Simulation summary

1. orthorhombic Hf2 O21 Ta2 Zr6(501) (Ima2, #46): r2SCAN γ_surf 1.7 J/m²
2. rhombohedral Al1 Co1 O3 (R3̄, #148), temperature: 300: Boltzmann equation in r²SCAN+U+rVV10 average lattice thermal conductivity at 300 K (dispersion-corrected r2SCAN+U) 47.3 W/(m K), lattice thermal conductivity along the least conductive direction at 300 K (BTE, r2SCAN+U) 46.17 W/(m K), κ_lat anisotropy ratio (max/min) at 300 K from BTE calculations using r2SCAN with a Hubbard U correction 1.04, mean relative phonon linewidth at 300 K (BTE, r2SCAN+U) 0.40 %, κ_C/(κ_P + κ_C) at T = 300 K (r2SCAN+U phonon BTE) 0.00 %
3. Rb4PbTiO6 (C2/m): r²SCAN+U mass density 5.05 g/cm³
4. monoclinic Ca1 Co2 Ni1 O6(001) (C2/m, #12), treated as non-magnetic: r²SCAN+rVV10 E_vac − E_VBM 2.0 eV
5. Rb4SnO4 (P212121), (110) surface: r2SCAN γ_surf 0.3 J/m²
6. CaRe2N4 (Pnnm): r2SCAN shear modulus G 122 GPa, elastic modulus 305 GPa
7. tetragonal Ca1 Pr2 Y1 Zn2 (P4mm, #99): r2SCAN ΔH_f -0.2 eV/atom
8. γ-lithium tetrathiophosphate: r²SCAN+rVV10 mass density 1.93 g/cm³, decomposition energy ΔE_d (compound minus competing phases) -16 meV per atom, cohesion energy 3.67 eV/atom
9. hexagonal Al1 Be1 Ta1 (P6₃/mmc, #194): r2SCAN mass density 8.75 g/cm³, cohesion energy 5.28 eV/atom, Fermi-level density of states 0.316 per eV per atom
10. orthorhombic Al9 Ti1(010) (Cmmm, #65): r2SCAN work function 4.4 eV
11. triclinic Ag1 Au3 O6 (P1, #1), temperature: 300: r2SCAN max. principal κ_L (300 K, BTE, r2SCAN) 41.04 W/(m K), directionally averaged lattice thermal conductivity κ_l at 300 K for a monoisotopic composition (Peierls–Boltzmann equation, r2SCAN) 30.01 W/(m K), r2SCAN BTE 4ph share of heat-carrying phonon scattering at T = 300 K 4.6 %, r2SCAN BTE mean free path Λ_50 at 50% thermal conductivity accumulation at 300 K 134.7 nm, BTE-calculated LTC along the a axis at 300 K using r2SCAN 31.51 W/(m K), BTE-calculated b-direction phonon thermal conductivity κ_ph at 300 K in r2SCAN 37.33 W/(m K)
12. rhombohedral ordered Hf₀.₅Zr₀.₅C (R3̄m, #166): r2SCAN spin polarization of the current (negative for minority spin) 0.00 %, smallest principal plasma frequency 3.47 eV, plasma frequency maximized over polarization directions 3.49 eV, ρ_0λ 29.8 10⁻¹⁶ Ω m², ρλ along the best axis 29.5 10⁻¹⁶ Ω m², ρλ along the worst axis 29.9 10⁻¹⁶ Ω m²
13. rhombohedral Dy1 Se2 Tl1 (R3̄m, #166): r²SCAN+rVV10 volume per atom 28 Å3/atom
14. triclinic I4 K2 O11 (P1, #1): HSE06 theoretical direct gap E_g^dir 4.37 eV, theoretical E_g (with SOC) 4.28 eV, mass density 3.84 g/cm³, decomposition energy ΔE_d (compound minus competing phases) 23 meV per atom
15. gamma-MoC (P-6m2): r2SCAN mass density 8.66 g/cm³, decomposition energy ΔE_d (compound minus competing phases) -58 meV per atom, cohesion energy 6.77 eV/atom, Fermi-level density of states 0.19 per eV per atom [experiment: density = 8.7 g/cm³ (γ, hexagonal)]
16. monoclinic Cu1 Na2 O4 Zr1 (C2/m, #12): a learned potential, harmonic, on a structure that the potential relaxed and DFT didn't minimum optical mode frequency at Γ from a machine-learning force field (MLFF, imaginary modes negative) 138 cm⁻¹, ML-potential frequency of the top Gamma-point phonon excluding the LO shift 619 cm⁻¹, phonon ω_min over cell-doubling q (ML potential, < 0 if imaginary) 68 cm⁻¹, MLIP minimum phonon frequency ω_min (negative if imaginary, otherwise 0) 0 cm⁻¹, highest phonon frequency from a machine-learned interatomic potential 677 cm⁻¹, average phonon frequency from a machine-learning interatomic potential 313 cm⁻¹
17. monoclinic As2 Se1 Te2 (P2₁/c, #14), temperature: 600, bands: hse06, carriers: electrons, doping: 19: phonons at Γ and the response to a field (r²SCAN+rVV10) low-frequency dielectric constant used as input to AMSET 16.1, effective polar phonon energy 14 meV
18. Cu2SCl (P-4m2): r2SCAN optical transmission window width above the lowest-energy plasmon 0.09 eV, energy width of the hyperbolic regime 0.40 eV, C* 7, L* 45, CIE a* -7, yellowness (b*) 2
19. orthorhombic La3 O3 Sb1 (Fmmm, #69): r2SCAN bulk modulus B 61 GPa
20. MgSiAs2 (Pna21): r²SCANh (remark: without LO-TO splitting) ω_max(Γ) 414 cm⁻¹
21. Tl2Sr2Pb2Mg3Ge4S16 (I-42d): HSE06 volume per atom 25 Å3/atom
22. trigonal Na1 Te4 Y1 Zn2 (P3̄m1, #164): HSE06 with spin-orbit coupling where it matters, at 300 K HSE06 electron DOS mass 1.08 mₑ
23. orthorhombic Ga3 Rh1(113) (Cmcm, #63): r2SCAN work function 4.4 eV
24. cubic In1 Li1 Mg6 S8 (Fm3̄m, #225): r2SCAN mass density 3.06 g/cm³, decomposition energy ΔE_d (compound minus competing phases) 15 meV per atom, cohesion energy 3.89 eV/atom
25. BiFeO3 (Pna21): r²SCAN+U bulk modulus B 75 GPa [experiment: BiFeO3 (R3c): bulk modulus = 100 GPa (powder, synchrotron XRD in a diamond anvil cell at room temperature)]
26. Zr8Ta3SbO26 (Pnc2): r2SCAN shear modulus G 98 GPa, elastic modulus 256 GPa
27. Ti4SnV2O15 (C2/c): r²SCAN+U ΔH_f -2.8 eV/atom
28. cubic Co2 Fe1 Ti1(211) (Fm3̄m, #225): r2SCAN work function 3.9 eV
29. LiAgSe (P4/mmm): r²SCAN+D4 ΔH_f -0.7 eV/atom
30. LiAl5S8 (F-43m): time-dependent r²SCAN TDDFT principal electron energy-loss peak position 19.8 eV
31. rhombohedral Ba5 Bi6 O18 (R3, #146): r²SCAN, for the best-conducting or the mean polarisation photon energy at which the interband ε_2 reaches 1 for the best-conducting or the mean polarization 0.73 eV
32. tetragonal Li1 Nb1 O5 Ti1 (I4/m, #87): r2SCAN high-frequency dielectric constant 4.76, lowest optical phonon frequency -124 cm⁻¹, highest phonon frequency at Γ with the non-analytical term correction 1039 cm⁻¹, max. principal BEC of Nb 10.15 e, highest principal index of refraction 2.25